According to PBEsol, intermetallic HoAu3 (Pmmn) has a V/N of 18.9 Å³ per atom. In experiments on it, the volume is 19.13 Å³/atom (diffraction).
According to PBEsol, Mn7SiO12 (I4_1/acd) has a V/N of 10.2 Å³ per atom. As measured, it has a volume of 10.38 Å³/atom (diffraction).
At the r²SCAN0 level, defect chalcopyrite cadmium indium telluride shows a V/N of 35.9 Å³ per atom. In the lab, it shows a volume of 34.10 Å³/atom (diffraction).
At the rVV10 level, lead bismuth vanadium oxide (Pb3BiV3O12) (Cc) shows a V/N of 16.8 Å³ per atom.
According to r²SCANh, Li2Mo2O5(SeO3)2 (Pmn2_1) has a V/N of 12.9 Å³ per atom.
According to r²SCAN+D4, LiGaSe2 (Pna21) has a V/N of 23.1 Å³ per atom. In the lab, it shows a volume of 22.98 Å³/atom (diffraction).
According to r²SCAN+D4, europium bismuth tungsten oxide (EuBiW2O9) (Pnma) has a V/N of 14.0 Å³ per atom. As measured, EuBiW2O9 (Pnma) has a volume of 13.99 Å³/atom (293 K, diffraction).
According to LAK, eulytite (bismuth orthosilicate) has a V/N of 14.8 Å³ per atom. In the lab, it shows a volume of 14.32 Å³/atom (diffraction).
At the B3LYP level, orthorhombic potassium cyanide (Pmmn) shows a V/N of 23.7 Å³ per atom.
According to PBE0, fluorite CdF2 (Fm-3m) has a V/N of 13.2 Å³ per atom. Experiment gives CdF2 (Fm-3m) a volume of 13.03 Å³/atom (diffraction).
At the AM05 level, C15 GdFe2 (Fd-3m) shows a V/N of 15.0 Å³ per atom.
According to r²SCANh, barium neodymium zinc oxide (BaNd2ZnO5) (I4/mcm) has a V/N of 14.6 Å³ per atom. As measured, it has a volume of 14.72 Å³/atom (diffraction).
At the HSEsol level, beta-KBiSe2 shows a V/N of 29.5 Å³ per atom. In experiments on it, the volume is 30.22 Å³/atom (298 K, diffraction).
At the r²SCAN+D3 level, marcasite chromium diantimonide (remark: D3 may have made this false) shows a V/N of 22.8 Å³ per atom. In experiments on it, the volume is 22.59 Å³/atom (diffraction).
At the PBE level, perovskite BaZrS3 (Pnma) shows a V/N of 25.3 Å³ per atom.
At the HSE06+D3 level, hcp elemental magnesium shows a V/N of 21.3 Å³ per atom. In experiments on it, the volume is 23.79 Å³/atom (diffraction).